Simulation summary

r2SCAN+D3(BJ) gives tungstenite (tungsten disulfide) (space group P6_3/mmc, #194) a theoretical density of 7.638 g/cc, an average nearest-neighbor distance of 2.404 Å, a unit-cell parameter a of 3.167 Å, a c-axis lattice parameter of 12.41 Å and an average distance between S and its 3 nearest neighbours of 2.404 Å. As measured, it has a density of 7.5 g/cm³ (hexagonal, 298 K) and a = 3.15, c = 12.3 Å (C7).

r2SCAN gives InMoNi6 (space group P4/mmm, #123) a theoretical density of 9.680 g/cc, an average nearest-neighbor distance of 2.520 Å, a unit-cell parameter a of 3.638 Å, a c-axis lattice parameter of 7.298 Å and an average Mo-site bond length (12 nearest neighbors) of 2.526 Å.

PBEsol predicts that AgCu2Gd3O6 (space group C2/m, #12) has a theoretical density of 6.907 g/cc, an average nearest-neighbor distance of 1.969 Å, a unit-cell parameter a of 6.216 Å, a cell length b of 10.74 Å, a c-axis lattice parameter of 6.139 Å and a conventional unit cell angle β of 109.6 deg.

r2SCAN gives CsPbBiBr6 (space group P312) a theoretical density of 4.222 g/cc, an average nearest-neighbor distance of 2.985 Å, a unit-cell parameter a of 7.668 Å, a c-axis lattice parameter of 7.943 Å and an average Br-site bond length (2 nearest neighbors) of 2.961 Å.

r2SCAN gives ZnTe (zinc telluride) (uniaxially strained by +2.4% along [001]) a theoretical density of 5.573 g/cc, an average nearest-neighbor distance of 2.654 Å, a smallest first-neighbour distance of tellurium of 2.654 Å, a maximum first-shell Te–neighbour separation r_max of 2.654 Å and a ⟨ε_⊥⟩ of -0.824 %. When unstrained ZnTe (F-43m) is measured, the density is 5.51 g/cm³ (300 K).

r2SCAN gives Mg5OTe4 (space group I-4m2, #119) a theoretical density of 3.971 g/cc, an average nearest-neighbor distance of 2.584 Å, a unit-cell parameter a of 4.316 Å, a c-axis lattice parameter of 29.09 Å and an average O-site bond length (4 nearest neighbors) of 2.169 Å.

r2SCAN gives GePb3S2Se4Sn2 (space group Amm2, #38) a theoretical density of 6.671 g/cc, an average nearest-neighbor distance of 2.792 Å, a unit-cell parameter a of 5.992 Å, a cell length b of 5.991 Å, a c-axis lattice parameter of 18.19 Å and an average distance between Pb and its 6 nearest neighbours of 3.025 Å.

r2SCAN predicts that GeMg4O8Si (space group F-43m, #216) has a theoretical density of 3.988 g/cc, an average nearest-neighbor distance of 1.812 Å, a unit-cell parameter a of 8.157 Å and an average Mg-site bond length (6 nearest neighbors) of 2.066 Å.

r2SCAN+D3(BJ) predicts that La2O5Se (space group Aem2, #39) has a theoretical density of 5.490 g/cc, an average nearest-neighbor distance of 1.981 Å, a unit-cell parameter a of 11.17 Å, a cell length b of 16.60 Å, a c-axis lattice parameter of 5.700 Å and a mean first-shell distance ⟨R⟩ for the La site of 2.322 Å.

r2SCAN predicts that ordered Cs0.5Li0.5H (space group R3m, #160) has a theoretical density of 3.077 g/cc, an average nearest-neighbor distance of 2.556 Å, a unit-cell parameter a of 3.657 Å, a c-axis lattice parameter of 19.83 Å and an average Li-site bond length (6 nearest neighbors) of 2.422 Å.

HSE06 gives BaK2O8W2 (space group R-3m, #166) a theoretical density of 5.094 g/cc, an average nearest-neighbor distance of 1.986 Å, a unit-cell parameter a of 6.134 Å, a c-axis lattice parameter of 21.35 Å and an average distance between W and its 4 nearest neighbours of 1.773 Å.

r2SCAN predicts that As3Ga4InN2 (space group R3m, #160) has a theoretical density of 5.691 g/cc, an average nearest-neighbor distance of 2.175 Å, a unit-cell parameter a of 3.760 Å, a c-axis lattice parameter of 46.22 Å and an average N-site bond length (4 nearest neighbors) of 2.169 Å.

r2SCAN predicts that GePb3C3Sn (space group Amm2) has a theoretical density of 8.382 g/cc, an average nearest-neighbor distance of 2.351 Å, a unit-cell parameter a of 3.838 Å, a cell length b of 7.835 Å, a c-axis lattice parameter of 11.19 Å and a mean first-shell distance ⟨R⟩ for the Pb site of 2.350 Å.

r2SCAN predicts that AsBaFZn (space group P4/nmm, #129) has a theoretical density of 5.747 g/cc, an average nearest-neighbor distance of 2.607 Å, a unit-cell parameter a of 4.235 Å, a c-axis lattice parameter of 9.559 Å and an average Ba-site bond length (4 nearest neighbors) of 2.631 Å. Measurements on it find a = 4.235, c = 9.543 Å (powder XRD).

r2SCAN+rVV10 gives Sn3WS2Se3 (space group P3m1) a theoretical density of 6.446 g/cc, an average nearest-neighbor distance of 2.592 Å, a unit-cell parameter a of 3.603 Å, a c-axis lattice parameter of 19.27 Å and an average W-site bond length (3 nearest neighbors) of 2.508 Å.

r2SCAN predicts that AgLaZn2 (space group R3m, #160) has a theoretical density of 7.154 g/cc, an average nearest-neighbor distance of 2.760 Å, a unit-cell parameter a of 4.440 Å and an average Ag-site bond length (10 nearest neighbors) of 2.954 Å.